Simulation summary

DFT-r2SCAN predicts that RhCuAl4 (C2/m) has a DOS within ~0.2 eV of E_F of 0.279 states/eV per atom.

DFT-HSE06 predicts that RuAsSe (P21/c) (on the lattice of FeAsSe) has a computed band gap E_g of 1.45 eV.

rVV10 gives C18H10Cl2 (P-1) (at 3 GPa) a m_h* (harmonic average over directions) of 2.082 m₀.

r²SCAN+D3(BJ) predicts that C4H8I4Sn (P-421c) (at 3 GPa) (remark: without LO-TO splitting) has a highest-frequency Γ mode without LO–TO splitting of 3192 1/cm.

vdW-DF gives Sr2YTaO6 (P21/c) (at 12 GPa) a computed minimum direct band gap of 4.146 eV. Experiment gives Sr2YTaO6 (P21/c) at ambient pressure a band gap of 4.7 eV (powder, diffuse reflectance).

HSE06+D3(BJ) gives C3H6N6O5 (P21/c) (at 1.5 GPa) a computed band gap E_g of 3.27 eV.

DFT-PBEsol predicts that Al7N5P2 (I-4m2) has a formation energy from the elements of -1.03 eV per atom.

SevenNet-0 (machine-learned potential) gives PdNiInSb (P4mm) a volume per atom of 18.6 Å³ per atom.

HSE06@PBE gives SbI3Cl8 (P-1) a computed minimum direct band gap of 2.130 eV.

rSCAN predicts that Pd3C (P6322) has a volume per atom of 13.1 Å³ per atom.

DFT-r2SCAN gives SrB2S4 (R-3) an elastic stiffness c33 of 28.60 GPa, an elastic stiffness c44 of 4.21 GPa and a Poisson's ratio ν_H in the Hill approximation of 0.336.

PET-OMat-S (machine-learned potential) gives InGa6P7 (I-4m2) an elastic stiffness c44 of 57.53 GPa, a Poisson's ratio ν_H in the Hill approximation of 0.242, a calculated Vickers hardness (empirical relation) of 6.843 GPa, a longitudinal wave speed c_L in a polycrystal of 5.689 km s⁻¹, a transverse acoustic velocity v_T in polycrystalline form of 3.318 km s⁻¹ and a θ_D from the mean sound velocity of 393.4 K.

B3LYP+SOC gives Sb2Se2Te (R-3m) a computed band gap E_g of 0.98 eV.

r²SCAN-L predicts that Ga3PAs2 (Immm) has a DOS within ~0.2 eV of E_F of 0.525 states/eV per atom.

MVS gives CuFe5Se8 (F-43m) (remark: doubtful: the run may have ended in a false, metastable or unconverged electronic or spin state) a maximum local spin moment of 2.590 μ_B.

SevenNet-l3i5 (machine-learned potential) predicts that V5CrFe4 (P4/mmm) (remark: without LO-TO splitting) has a highest-frequency Γ mode without LO–TO splitting of 325 1/cm.

PET-OMAD-S (machine-learned potential) predicts that Au2In2Sb (P3m1) has a lowest zone-center optical phonon frequency (negative if imaginary) of 53.13 1/cm.

DFT-r2SCAN gives LaY2Co2B2O3 (I4/mmm) (+0.5% biaxial strain in the (001) plane) a volume per atom of 12.7 Å³ per atom.

DFT-PBEsol predicts that Ca2Pd6B (Fm-3m) has a K_0 of 133 GPa.

MEAM (force field) predicts that Co3Ni (R-3m) (+3% biaxial strain in the (0001) plane, other dimensions held) has a strain energy of 26.76 meV per atom and a mean in-plane normal stress in the tension-positive convention of 11.99 GPa.

DFT-HSE06 predicts that MgZn5S5Se (P3m1) has a computed minimum direct band gap of 2.812 eV.

DFT-PBEsol gives PbGe2Cl6 (C2/m) a formation energy from the elements of -0.92 eV per atom.

r²SCAN+D3(BJ) predicts that As2S3 (P-1) (+0.5% uniaxial strain along [010]) (remark: doubtful) has a CBM effective mass of 0.86 m₀.

DFT-PBEsol predicts that Y2FeO4 (I4/mmm) (at 6 GPa) has a volume per atom of 11.2 Å³ per atom.

DFT (LDA) predicts that Y6AsP4Bi (C2/m) (-0.8% uniaxial strain along [001]) has a DOS within ~0.4 eV of E_F of 0.160 states/eV per atom.

DFT-PBEsol gives CaRuPb2O6 (R-3) (R-3 order with 57% unlike pairs) a DOS within ~0.4 eV of E_F of 0.392 states/eV per atom, a spin polarisation near the Fermi level of 19.32 % and a maximum local spin moment of 0.819 μ_B.

DFT-r2SCAN predicts that Ta3B2 (P4/mbm) (-4.5% biaxial strain in the (110) plane) has a DOS within ~0.2 eV of E_F of 0.256 states/eV per atom, a strain energy of 97.01 meV per atom and a mean in-plane normal stress in the tension-positive convention of -29.19 GPa.

GW (G0W0@PBEsol) predicts that Mg2SnCdSe4 (C2/m) (+1.5% biaxial strain in the (010) plane) has a computed minimum direct band gap of 2.082 eV.

DFT-r2SCAN gives RbCuAlF6 (P312) a net magnetic moment μ of 0.11 μ_B/atom.

DFT-PBEsol predicts that Ba3FeTa2O9 (P-3m1) has a volume per atom of 13.4 Å³ per atom.

DFT-r2SCAN gives Nb2NiSb (P21/m) a θ_D from the mean sound velocity of 297.5 K.

DFT-HSE06 gives RbSeO2F (P21/m) (+0.8% biaxial strain in the (001) plane) (remark: doubtful) a m_h* (harmonic average over directions) of 3.703 m₀.